At the RPBE level, intermetallic BaAl₄ (space group No. 139) shows a volume of 24.3 Å³ per atom. At the PBEsol on HSE06 bands + spin-orbit coupling level, antifluorite Li₂Se (space group No. 225) (-1.6% strain applied along the [001] axis) shows a one-third of the trace of the electron mobility tensor at 300 K of 129.6 cm²/(V s), a longitudinal electron mobility (parallel to stress, 300 K) of 96.60 cm²/(V s), a mean electron mobility transverse to the applied stress at 300 K of 146.1 cm²/(V s), a direction-averaged hole drift mobility at 300 K of 30.13 cm²/(V s), a hole mobility along the stress direction at 300 K of 32.73 cm²/(V s) and a mean transverse hole mobility μh (⊥ loading axis, T = 300 K) of 28.83 cm²/(V s). At the DFT-PBEsol level, B1 CaS (uniaxial strain ∥ [001]: +2%, transverse dimensions constant) shows a hole effective mass (harmonic mean over directions) of 0.479 mₑ, an energy difference ΔE with respect to the unstrained lattice of 3.530 meV per atom and a tension-positive uniaxial stress of 2.448 GPa. According to EAM (force field), Nb (uniaxial strain ∥ [110]: -3%, transverse dimensions constant) has an energy difference ΔE with respect to the unstrained lattice of 11.97 meV per atom and a tension-positive uniaxial stress of -7.496 GPa. According to DFT-PBEsol, Sc3AlN4 (space group I4/mmm) (+0.5% biaxial strain in the (001) plane) has a unit cell dimension a of 4.426 Å, a lattice parameter c of 8.670 Å, a density ρ of 4.261 g/cm³, a mean NN distance of 2.142 Å, a min. N–1NN distance of 2.083 Å and a longest N–X distance (X = first-shell neighbor) of 2.252 Å. According to DFT-PBE, rocksalt MgS (space group No. 225) (under 15 GPa pressure) has an electron effective mass of 0.35 mₑ. According to DFT-PBEsol, alpha-MgH2 (space group P42/mnm) (+1% uniaxial strain along [110]) has a bulk modulus K of 50 GPa. In the lab, unstrained MgH2 (P42/mnm) shows a bulk modulus of 43 GPa (give or take 2, at room temperature). At the DFT-PBEsol level, intermetallic TiTaW₂ (space group No. 123) shows a single-crystal elastic constant C13 of 193.0 GPa, a single-crystal elastic constant C33 of 323.3 GPa, a single-crystal elastic constant C44 of 64.26 GPa, a Voigt-Reuss-Hill Poisson ratio ν_VRH of 0.372, a longitudinal wave speed cL in a polycrystal of 4.575 km/s and a transverse acoustic velocity vT in polycrystalline form of 2.062 km/s.